When Ba2SrWO6 (C2/m) is calculated with r2SCAN, harmonic, the min. optical phonon freq. at Γ (DFT-r2SCAN, neg. if imag.) is 60 cm^-1, the highest zone-centre mode frequency from r²SCAN, neglecting LO–TO splitting is 812 cm^-1, the lowest r2SCAN phonon frequency at zone-boundary points q = G/2 (negative if imaginary) is -21 cm^-1, the max. imag. phonon freq. (r2SCAN, listed as negative, 0 if none) is -21 cm^-1 and the highest lattice vibrational frequency from the r2SCAN meta-GGA is 814 cm^-1.
We ran r2SCANh on α-zirconium tungstate (remark: without LO-TO splitting) and found that its highest-frequency Γ mode without LO–TO splitting is 1055 cm^-1. When ZrW2O8 (P213) is measured, the highest zone-centre phonon is 1030 cm⁻¹ (powder, 298 K, Raman).
We ran an optimally tuned hybrid with spin-orbit coupling on Mg$_{4}$Te$_{3}$Se (P$\bar{4}$m2, #115) and found that its theoretical band gap is 3.66 eV.
We ran r2SCAN+rVV10 on BaMnSe$_{2}$ (Pnma, #62) and found that its maximum atomic magnetic moment μ$_{max}$ is 4.15 μ_B, its net magnetization is 0.00 T and its lowest energy among non-FM spin configurations, referenced to FM is -108 meV per magnetic atom.
We ran r2SCAN+rVV10 on Y5CuTe4 (C2/m) and found that its formation energy from the elements is -1.32 eV/atom.
When the magnesium indate (100) surface (Imma, #74) is calculated with r2SCAN+rVV10, the surface energy σ is 1.70 J/m2.
We ran r2SCAN, for the best-conducting or the mean polarisation on Sr$_{2}$Cu$_{15}$Zn$_{2}$ (R$\bar{3}$m, #166) (remark: above a zero of ε1 at 7.11 eV that is too damped to count) and found that its lowest plasmon energy for the electric field along the most conductive direction or averaged over directions is 10.00 eV.
We ran r²SCAN on the eta-carbide-type Ti$_{4}$Cu$_{2}$O (110) surface and found that its surface energy σ is 2.18 J/m2.
When orthorhombic bismuth metasilicate (Cmc2$_{1}$, #36) is calculated with AMSET (on r2SCAN's bands), the μ$_{n}$ (photodiode) is 14.6 cm²/(V s) and the hole mobility in the photodiode is 4.0 cm²/(V s).
We ran r²SCAN on GaGeO$_{2}$ (R3m, #160) and found that its formation energy from the elements is -1.46 eV/atom.
We ran BSE on r2SCAN on LaTa$_{2}$SbO$_{9}$ (Cmcm, #63) and found that its oxygen K-edge XANES linear dichroic signal is 1.47 Mb and its BSE core-exciton binding energy of the first O K-edge peak is 0.7 eV.
We ran r2SCAN's bands fitted to HSE06's (with spin-orbit coupling) on Ca$_{2}$Bi$_{2}$Se$_{5}$ (P$\bar{3}$m1, #164) and found that its electronic band gap used (HSE06 hybrid functional, spin-orbit effects included) is 1.15 eV.
We ran r²SCAN on Tm$_{2}$FeCo$_{2}$ (Immm, #71) and found that its volumetric mass density is 9.92 g/cc, its energy above the convex hull of competing phases is 29 meV/atom and its density of states at the Fermi energy is 0.63 per eV per atom.
We ran Boltzmann equation in r2SCAN on ZnAlAsSe (R3m, #160) and found that its off-diagonal share of the lattice thermal conductivity at 300 K from r2SCAN Boltzmann transport is 0.32 %, its highest-to-lowest directional ratio of lattice thermal conductivity κ$_{l}$ at 300 K obtained by solving the BTE with r2SCAN force constants is 1.21, its lowest principal lattice thermal conductivity at 300 K from the phonon Boltzmann equation with r2SCAN force constants is 15.95 W/m-K, its average phonon broadening relative to mode frequency at 300 K from the BTE with the r2SCAN functional is 0.68 %, its lattice thermal conductivity (κ$_{xx}$ + κ$_{yy}$ + κ$_{zz}$)/3 at 300 K (r2SCAN, BTE) is 18.17 W/m-K and its mean phonon thermal conductivity κ$_{ph}$ at 300 K and 20 nm grain size calculated with the r2SCAN functional is 4.38 W/m-K.
We ran r²SCAN on YAgTe$_{2}$ (P$\bar{4}$2$_{1}$m, #113) and found that its average volume per atom is 29.9 Å3/atom.
We ran r²SCAN on Ag$_{2}$CdSiS$_{4}$ (Pmn2$_{1}$, #31) and found that its volumetric mass density is 4.52 g/cc, its energy above the convex hull of competing phases is -13 meV/atom and its cohesive energy of the solid is 3.49 eV/atom.